ordered Si₁.₅Sn₀.₅C (P3m1, no. 156), P = 2 GPa
functional: DFT (LDA)
density of states within about 0.2 eV of the Fermi level: 0.294 states/eV per atom

NaCl-type HfC, (001) plane strained biaxially by -1.6%
functional: PET-OMat-S (machine-learned potential)
volume: 12.2 Å³/atom

NiBr₂ (R3̄m, no. 166)
functional: LDA (VWN)
calculated band gap: 0.23 eV
expt.: band gap = 3.5 eV (single crystal, 100 K, photoconductivity)

ordered GaTe₀.₅Se₀.₅ (P3̄m1, no. 164), (0001) plane strained biaxially by +3.6%
functional: PBE+D3(BJ)
remark: without LO-TO splitting
highest zone-center phonon: 279 cm-1

1T-HfS₂ (P3̄m1, no. 164), under uniaxial strain of +1% in the [112̄0] direction
functional: HSE06@PBE
calculated band gap: 1.75 eV
expt.: unstrained HfS2 (P-3m1): band gap = 1.7 eV

MnGeO3 (R3c), -2.4% biaxial strain in the (0001) plane
functional: RPBE
largest spin moment on one atom: 4.388 μB
expt.: unstrained MnGeO3 (orthopyroxene (enstatite type), Pbca): ordered moment = 4.37 μB (for Mn, 1.1 K, first Mn sublattice, neutron diffraction)

KBiHf₂O₆ (Fm3̄m, no. 225)
functional: DFT (r2SCAN)
remark: doubtful
hole mass (harmonic mean over directions): 1.607 m_e

zinc-blende GaP (F-43m)
functional: DFT (LDA)
remark: without LO-TO splitting
highest zone-center phonon: 373 cm-1
expt.: highest zone-centre phonon = 367 cm⁻¹ (zinc blende, Raman spectroscopy)

ZrNbSiN (R3m, no. 160)
functional: DFT (LDA)
volume: 14.2 Å³/atom

GaSbP₂ (P4̄m2, no. 115), keeping the GaAlP₂ lattice
functional: optB88-vdW
density of states within about 0.2 eV of the Fermi level: 0.562 states/eV per atom

rock-salt PbSe (Fm-3m)
functional: DFT (r2SCAN)
shear modulus (Hill average): 29.57 GPa
Young's modulus (Hill average): 74.52 GPa
elastic constant C11: 128.3 GPa
elastic constant C12: 13.48 GPa
elastic constant C44: 18.32 GPa
expt.: shear modulus = 25.4 GPa, Young's modulus = 65.2 GPa (rock salt, ultrasonic sound velocity), C11 = 123.7 GPa (300 K), C12 = 19.3 GPa (300 K), C44 = 15.53 GPa (cubic, single crystal, 298 K)

FeB-type YNi (Pnma), +2.25% shear strain between [010] and [001]
functional: DFT-PBEsol
calculated band gap: 0.00 eV

RbMn₂F₇ (Cmmm, no. 65)
functional: DFT (r2SCAN)
magnetic moment: 0.00 μB/atom

LuSc5Ta2O14 (C2), +1.2% biaxial strain in the (001) plane
functional: DFT-PBE
calculated band gap: 3.43 eV

ScGaO₃ (R32, no. 155)
functional: WC
calculated band gap: 3.87 eV

TiWO₅ (I4mm, no. 107)
functional: DFT (LDA)
remark: doubtful: it includes the strain energy of another functional's geometry
formation energy: -2.65 eV/atom

ZrSSe, sheet
functional: GFN1-xTB (tight binding)
lowest optical phonon at the zone centre (negative if imaginary): 120.4 cm⁻¹

NbW₂ReSe₈ (Pmm2, no. 25)
functional: GFN1-xTB (tight binding)
remark: doubtful: it relaxed to a cell whose proportions differ from the given one's by over 8%
calculated smallest direct gap: 0.662 eV

Ge₃C (P3m1, no. 156)
functional: rSCAN
density of states within about 0.2 eV of the Fermi level: 0.079 states/eV per atom

NaSb (Fd3̄m, no. 227)
functional: DFT-PBE
volume: 28.2 Å³/atom
expt.: NaSb (P21/c): volume = 29.80 Å³/atom (diffraction)

HgVSe2S, sheet, on the lattice of HgPSe2S
functional: DFT-PBEsol
ionization potential: 5.29 eV

Nb₃Mo₃PtAl (R3, no. 146)
functional: DFT (r2SCAN)
volume: 16.3 Å³/atom

ordered AlP₀.₅Sb₀.₅ (P3m1, no. 156), under uniaxial strain of -1.5% in the [112̄0] direction
functional: DFT (LDA)
remark: doubtful: the gap is so narrow that the bands may be inverted
electron effective mass: 0.17 m_e

Bi₃Sb (R3m, no. 160), (0001) plane strained biaxially by +1%
functional: DFT-PBEsol
remark: without LO-TO splitting
highest zone-center phonon: 126 cm-1

B1 YN
functional: hybrid DFT (HSE06)
calculated band gap: 1.12 eV
expt.: band gap = 1.5 eV

MnFePt3Ni3 (P-4m2)
functional: vdW-DF2
density of states within about 0.2 eV of the Fermi level: 0.709 states/eV per atom
spin polarisation near the Fermi level: -45.54 %
largest spin moment on one atom: 3.671 μB

L12 Mg₃In
functional: SCAN
volume: 22.0 Å³/atom

In2GaTe2S2 (Pm), +3% uniaxial strain along [100]
functional: DFT (LDA)
density of states within about 0.4 eV of the Fermi level: 0.274 states/eV per atom

18H-SiC (P3m1)
functional: PET-MAD-S 1.6 (machine-learned potential)
volume: 10.4 Å³/atom
expt.: SiC (27-layer polytype, R3m): volume = 10.34 Å³/atom (diffraction)

MnO₂ (P4₂nm, no. 102)
functional: r²SCAN+rVV10
largest spin moment on one atom: 2.719 μB
expt.: MnO2 (rutile, P42/mnm): ordered moment = 2.34 μB (for Mn, neutron scattering)

SnSi₂C₃ (Imm2, no. 44)
functional: DFT-PBEsol
transverse speed of sound in a polycrystal: 5.415 km/s
elastic Debye temperature: 778.6 K

Al5InSb6 (P31m), +2% biaxial strain in the (0001) plane, other dimensions held
functional: DFT (LDA)
lowest optical phonon at the zone centre (negative if imaginary): 42.92 cm⁻¹